First-principles data

La3Si2 in #127; PBEsol; DOS near E_F (about ±0.2 eV): 1.131 states/eV per atom
Ir7Al3 in C2/m, -2% biaxial strain in the (010) plane; r²SCAN; cell volume per atom: 13.7 Å³ per atom
Ag3Nb in #129, uniaxial ε_[001] = -1.5%, ε_⊥ = 0; r²SCAN; reflectance R at λ = 589 nm: 66.92 %; real part of the complex refractive index at 589 nm: 2.096; 589 nm extinction coefficient: 3.970; real part of the complex refractive index at 193 nm: 1.061; 193 nm extinction coefficient: 1.774
BiPtBaO6 in #163; SevenNet-l3i5 (machine-learned potential); ΔE_f: -1.22 eV atom⁻¹
IrMgF6 in #148; TM; net magnetization: 0.12 μB per atom
GaAlIn2Zr4 in #65; HSE06; cell volume per atom: 20.4 Å³ per atom
Sc2VPO8 in I-4m2; HSE06; calculated lowest direct band-gap energy E_dir: 4.528 eV; direction-averaged hole mass m_h (harmonic mean): 5.393 mₑ [experiment: ScV0.5P0.5O4 (alloy, I41/amd): band gap = 3.46 eV (295 K, diffuse reflectance)]
Bi2TeO6 in #64, pressurized to 9 GPa; DD-r²SCANH; calculated band gap: 3.45 eV